Computed values

With r2SCAN+U, we obtain for NiFe5O8 (space group Cm) a magnetization M of 1.00 μ_B/atom.
With r2SCAN+rVV10, we obtain for BaF2·H2O (space group Imm2) a magnetization M of 0.00 μ_B/atom.
Calculations on KSc2InS4 (space group P2/m) with r2SCAN+rVV10 yield an E_f of -1.79 eV/atom.
With r2SCAN meta-GGA, we obtain for ReIr (space group Pmma) a magnetization M of 0.00 μ_B/atom.
Calculations on FeAl6 (space group Cmcm) with r2SCAN meta-GGA yield an E_f of -0.13 eV/atom.
Calculations on CaHgSb2 (space group P4/nmm) with r2SCAN meta-GGA yield a cell volume per atom of 27.3 Å³ per atom.
With r2SCAN meta-GGA, we obtain for BeW2O7 (space group R3) a magnetization M of 0.00 μ_B/atom.
Calculations on Sr2CrO3 (space group Immm) (transition: Néel) with r2SCAN linear response, mean field yield a linear-response MFA antiferromagnetic transition temperature T_N of 706 K.
Calculations on NaOH (space group R3m) with r2SCAN+D3 yield a cell volume per atom of 9.6 Å³ per atom. Experiment gives NaOH (P21/m) a volume of 10.98 Å³/atom (diffraction).
With r2SCAN meta-GGA, we obtain for KLiTe (space group F-43m) a computed band gap Eg of 3.30 eV.
With r2SCAN meta-GGA, we obtain for Ga3Te2Se (space group C2/m) an E_f of -0.51 eV/atom.
With r2SCAN+rVV10, we obtain for α-LaB3O6 a magnetization M of 0.00 μ_B/atom.
Calculations on MnFe2Co (space group F-43m) with r2SCAN meta-GGA yield an E_f of 0.01 eV/atom.
Calculations on Ba2OsO6 (space group Fm-3m) with DFT (PBE) yield an E_f of -1.91 eV/atom.
Calculations on KCuZrTe3 (space group Cmcm) with DFT (PBE) yield a ρ_calc of 5.26 g/cm3, an energy relative to the most stable decomposition products of -28 meV per atom, a cohesion energy of 3.77 eV/atom and a density of states at the Fermi energy of 0.10 per eV per atom.
Calculations on Sr2SnCl6 (space group Immm) with r2SCAN+rVV10 yield a computed band gap Eg of 3.87 eV.